anatase HfO2 in I4_1/amd; r2SCAN; first-order pressure coefficient of the electronic gap: 7.3 meV/GPa; calculated bandgap volume deformation potential α_V: -1.40 eV; calculated direct band gap deformation potential ∂E_g,dir/∂ln V: -1.95 eV; modulus of hydrostatic compression: 193 GPa [expt.: HfO2 (PbCl2 type, Pnma): bulk modulus = 340 GPa]
Ba2YCu5S6 in C2/m; r2SCAN; first-order pressure coefficient of the electronic gap: -22.3 meV/GPa; calculated bandgap volume deformation potential α_V: 1.34 eV; calculated direct band gap deformation potential ∂E_g,dir/∂ln V: 0.83 eV; modulus of hydrostatic compression: 60.0 GPa
Sr2Ca(PO4)2 in R-3m; r2SCAN; first-order pressure coefficient of the electronic gap: 58.5 meV/GPa; calculated bandgap volume deformation potential α_V: -5.90 eV; calculated direct band gap deformation potential ∂E_g,dir/∂ln V: -5.39 eV; modulus of hydrostatic compression: 101 GPa
CsCrAs2O7 in P2_1/c; r2SCAN+U; first-order pressure coefficient of the electronic gap: 44.1 meV/GPa; calculated bandgap volume deformation potential α_V: -2.53 eV; calculated direct band gap deformation potential ∂E_g,dir/∂ln V: -2.52 eV; logarithmic volume derivative of the magnetic moment: 0.04; modulus of hydrostatic compression: 57.4 GPa
CdO in R3m; r2SCAN; first-order pressure coefficient of the electronic gap: -0.9 meV/GPa; calculated bandgap volume deformation potential α_V: 0.10 eV; calculated direct band gap deformation potential ∂E_g,dir/∂ln V: 0.10 eV; modulus of hydrostatic compression: 106 GPa [expt.: CdO (Fm-3m): bulk modulus = 150 GPa (powder, high-pressure X-ray diffraction)]
ZnBeS2 in P3m1; r2SCAN; first-order pressure coefficient of the electronic gap: -20.7 meV/GPa; calculated bandgap volume deformation potential α_V: 1.76 eV; calculated direct band gap deformation potential ∂E_g,dir/∂ln V: -4.00 eV; modulus of hydrostatic compression: 85.0 GPa
BaLaCuSe2S in Cmcm; r2SCAN+rVV10; first-order pressure coefficient of the electronic gap: -30.7 meV/GPa; calculated bandgap volume deformation potential α_V: 1.59 eV; calculated direct band gap deformation potential ∂E_g,dir/∂ln V: 0.25 eV; modulus of hydrostatic compression: 51.7 GPa
CaFeSn(PO4)3 in R3c; r2SCAN+U; first-order pressure coefficient of the electronic gap: 38.9 meV/GPa; calculated bandgap volume deformation potential α_V: -5.15 eV; calculated direct band gap deformation potential ∂E_g,dir/∂ln V: -5.12 eV; logarithmic volume derivative of the magnetic moment: 0.02; modulus of hydrostatic compression: 132 GPa
Cu2NiO4 in I4_1/a; r2SCAN+U; first-order pressure coefficient of the electronic gap: -7.4 meV/GPa; calculated bandgap volume deformation potential α_V: 1.09 eV; calculated direct band gap deformation potential ∂E_g,dir/∂ln V: -0.75 eV; logarithmic volume derivative of the magnetic moment: 0.01; modulus of hydrostatic compression: 148 GPa
Sr3GeO5 in P-43m; r2SCAN; first-order pressure coefficient of the electronic gap: 24.7 meV/GPa; calculated bandgap volume deformation potential α_V: -2.23 eV; calculated direct band gap deformation potential ∂E_g,dir/∂ln V: -2.23 eV; modulus of hydrostatic compression: 90.4 GPa
K3InP2 in Ibam; r2SCAN+rVV10; first-order pressure coefficient of the electronic gap: 166 meV/GPa; calculated bandgap volume deformation potential α_V: -3.35 eV; calculated direct band gap deformation potential ∂E_g,dir/∂ln V: -3.35 eV; modulus of hydrostatic compression: 20.2 GPa
C10H18BrNO4S in P2_1; r2SCAN+rVV10; first-order pressure coefficient of the electronic gap: 16.5 meV/GPa; calculated bandgap volume deformation potential α_V: -0.28 eV; calculated direct band gap deformation potential ∂E_g,dir/∂ln V: -0.20 eV; modulus of hydrostatic compression: 17.0 GPa